Simulation summary

1. wurtzite gallium nitride: revPBE ε_inf 6.09; vs lab value: electronic permittivity 5.5
2. CdI2-type germanium diiodide, lattice parameters and atomic positions from r2SCAN+rVV10: G0W0 from HSE06 computed E_gap 3.0 eV; vs lab value: band gap 2.59 eV (optical measurement)
3. double perovskite cesium sodium bismuth chloride: revTPSS computed smallest direct band-gap energy E_g,dir 4.06 eV
4. Sn2P2Se6 in P21/c: HSEsol computed E_gap 1.6 eV; vs lab value: band gap 1.73 eV (single crystal)
5. L12 ThRh3: optB88-vdW a-axis length 4.135 Å; vs lab value: a = 4.11 Å (AuCu3 type, polycrystal, 298 K, about 2% off stoichiometry, Rh-poor, X-ray powder diffraction)
6. FeSi-type chromium monosilicide: optB86b-vdW net magnetization 0.0 μB/atom
7. hexagonal perovskite Ba5Nb4O15, based on the r2SCAN crystal structure: DD-r2SCANH with spin-orbit coupling computed E_gap 4.9 eV; vs lab value: band gap 3.85 eV (layered perovskite)
8. 2H-molybdenum diselenide in P6_3/mmc, hexagonal: AM05 (remark: it relaxed far from the starting structure; from a calculation that gave no moduli) elastic stiffness coefficient c11 100 GPa, elastic stiffness coefficient c12 20.9 GPa, elastic stiffness coefficient c13 0.1 GPa, elastic stiffness coefficient c33 0.3 GPa, elastic stiffness coefficient c44 0.1 GPa, elastic stiffness coefficient c66 39.8 GPa; vs lab value: C11 191 GPa (single crystal, micro-Brillouin light scattering), C12 49 GPa (single crystal, micro-Brillouin light scattering), C33 54.9 GPa (femtosecond pump-probe), C44 17.75 GPa (Raman spectroscopy), C66 71 GPa (single crystal, micro-Brillouin light scattering)
9. NdPO4 in P21/c: vdW-DF-cx elastic stiffness coefficient c33 205 GPa, elastic stiffness coefficient c44 56.5 GPa, elastic stiffness coefficient c66 53.1 GPa
10. zincblende aluminum arsenide in F-43m, cubic: revPBE a-axis length 5.760 Å; vs lab value: a = 5.62 Å (zincblende, 298 K)
11. zinc aluminate spinel in Fd-3m, cubic: vdW-DF-cx isotropic modulus of rigidity 103 GPa, E (polycrystalline average) 264 GPa, ν (polycrystalline) 0.280, elastic stiffness coefficient c11 287 GPa, elastic stiffness coefficient c12 156 GPa, elastic stiffness coefficient c13 156 GPa; vs lab value: shear modulus 95.1 GPa (gahnite, Voigt-Reuss-Hill average, Brillouin scattering), Young's modulus 242 GPa (spinel, ceramic, fully dense), C11 295 GPa (spinel, single crystal, 298 K, Brillouin scattering), C12 163 GPa (spinel, single crystal, 298 K, Brillouin scattering)
12. Pb4V2O4(Se2O5)(SeO3)4 in Fdd2, orthorhombic: HSE06+D3 computed smallest direct band-gap energy E_g,dir 3.66 eV
13. ilmenite NaBiO3 in R-3: DFT-LDA E_f -1.4 eV per atom
14. AuTeI in P21/c, on the r2SCAN+rVV10 structure: DD-RSH-CAM with spin-orbit coupling computed E_gap 1.2 eV; vs lab value: optical gap 0.9 eV (approximate value, spectral reflectance)
15. tetragonal PbTiO3 in P4mm: HSE computed E_gap 3.2 eV
16. lutetium nitride in Fm-3m, cubic: HSE V/N 13 Å³ per atom; vs lab value: volume 13.53 Å³/atom (diffraction)
17. antifluorite Li2S in Fm-3m, on the r2SCAN structure: RPA E_f -1.6 eV per atom; vs lab value: formation enthalpy -441.4 kJ/mol (298 K)
18. cubic Laves phase ZrMo2: HSE06+D3 V/N 17 Å³ per atom; vs lab value: volume 18.15 Å³/atom (diffraction)
19. cubic perovskite barium stannate: PBE0 computed E_gap 3.3 eV; vs lab value: band gap 2.97 eV (cubic perovskite, single crystal, 300 K, STEM-EELS)
20. Pd3Pb in Pm-3m: optB88-vdW V/N 17 Å³ per atom; vs lab value: volume 16.16 Å³/atom (diffraction)
21. gamma-germanium nitride: MS2 E_f -0.1 eV per atom; vs lab value: Ge3N4 (phase not stated): formation enthalpy -68.2 kJ/mol (298 K)
22. zircon-type ytterbium orthovanadate: RPBE E_f -2.6 eV per atom
23. Li2In2SiS6 in Cc, monoclinic: r²SCAN cohesive energy (E_c) 3.79 eV per atom
24. zinc-blende CuCl in F-43m, on the r2SCAN structure: r2SCAN with independent particles and HSE06's gap, at long wavelengths index of refraction 2.00, double refraction 0.000; vs lab value: refractive index 2 (at 600 nm, 298 K)